compound, space group, functional, calculated electronic band gap [eV], experiment
RaLa9Ge2S8, "P4/nmm, #129", r²SCAN, 0.00, -
MgBeF4, I41/amd, r²SCAN, 8.94, -
W12Po2Se11S11, P31m, HSE06, 0.58, -
SiNF, "R3m, #160", r²SCAN+rVV10, 5.56, -
ordered Ba0.25Sr0.75O, "Pm-3m, #221", HSE06, 3.89, -
α-Cs2MoO4, "Pnma, #62", HSE06, 6.18, -
K5Pb3CuI12, P1, HSEsol, 3.24, -
ZnBe3Te4, P3m1, DD-RSH-CAM with spin-orbit coupling, 2.28, -
BaSrPt2O6, "P2_1/c, #14", HSE06, 3.60, -
BaCu, "P6_3/mmc, #194", r²SCAN+rVV10, 0.00, -
Sn2GeS3, "Pnma, #62", HSE06, 1.25, -
chalcopyrite CuBS2, -, r²SCAN, 1.96, "optical gap 3.61 eV (at an unstated temperature, by diffuse reflectance, on a powder)"